DFT results

Tl<sub>2</sub>LiAgIBrCl<sub>2</sub> (Pmm2) by r2SCAN meta-GGA => m<sub>e</sub>* 0.69 m_e
Nb3Ru4Al (P4/mmm), neutral Al-on-Nb antisite (14-fold site), 32-atom cell, from the pure elements by PET-OMAD-S (machine-learned potential) => formation energy E<sub>f</sub> -1.70 eV
SrMg<sub>2</sub>As<sub>2</sub> (P-3m1), (11-20) surface plane, 8.8 Å thick film by HISS => theoretical band gap 2.15 eV
magnesium germanium phosphide (I-42d), Rh<sub>Mg</sub> center, 12.5% Rh substitution by r2SCAN meta-GGA => unit cell dimension a 5.742 Å, unit-cell parameter c 10.46 Å, average nearest-neighbor distance at the 4-coordinate dopant site 2.305 Å, change in average atomic volume -1.919 %
BaY3Ru (P63/mmc), (10-10) surface, 20.2 Å film by DFT (PBEsol) => E<sub>vac</sub> − E<sub>F</sub> 2.75 eV
Y2Pt3AlSi4 (P-4m2) by r2SCAN+SOC (remark: doubtful) => DOS within ~0.4 eV of E<sub>F</sub> 0.258 states/eV per atom
Mn2FeCoN4 (I-4) by GAM => DOS within ~0.4 eV of E<sub>F</sub> 0.817 states/eV per atom
MnFe6Al5, (010) film, about 12 Å thick ({110} on the underlying cubic axes), with Ga for the outermost Al by DFT (PBEsol) => avg. NN distance r<sub>NN</sub> 2.421 Å, thickness between the outermost atoms 10.53 Å, nearest-neighbor distance between a substituted site and the rest of the film 2.469 Å
Na<sub>3</sub>TlI<sub>4</sub> (Cmmm) by MACE-MPA-0 (machine-learned potential) => formation energy -1.24 eV atom⁻¹
PbFCl-type BaFBr, Se<sub>Br</sub> center, 1 in every 8 substituted by DFT-LDA => theoretical largest gap near E<sub>F</sub> 4.237 eV, theoretical occupied-unoccupied gap 0.000 eV; vs experiment: undoped BaFBr (P4/nmm): optical gap = 7.6 eV (excitation spectrum threshold)
Sc2NiAl4Si2, (001) film, about 9 Å thick (on the ordered crystal's own axes), with Hf for the outermost Sc by HSE06 hybrid DFT => E<sub>vac</sub> − E<sub>F</sub> 3.45 eV
Ta3Nb5P8 (P1), Ge substituting for P (site 1 of 5), 1 in 16 by HSE06 hybrid DFT (remark: doubtful: it includes the strain energy of another functional's geometry) => energy of substitution 2.07 eV
Ca<sub>2</sub>ScPt<sub>7</sub>P<sub>3</sub> (I-4m2), neutral Sc<sub>Pt</sub> center (site 2 of 4), 26-atom cell, chemical potentials of the pure elements by HSE06 hybrid DFT (remark: doubtful: it includes the strain energy of another functional's geometry) => formation energy E<sub>f</sub> 0.80 eV
Ga8As5Sb3 (Pmm2), Te substituting for As (site 1 of 4), 1 in 10 by HSE06 hybrid DFT => theoretical largest gap near E<sub>F</sub> 0.486 eV, theoretical occupied-unoccupied gap 0.000 eV
BaIr<sub>4</sub>Si<sub>4</sub> (I4/m), (001) surface plane, 6.1 Å thick film by r2SCAN+SOC => E<sub>vac</sub> − E<sub>F</sub> 4.39 eV
CaRuAsF (P4/nmm), (100) surface plane, 6.0 Å thick film by r2SCAN meta-GGA => surface energy σ 1.36 J/m^2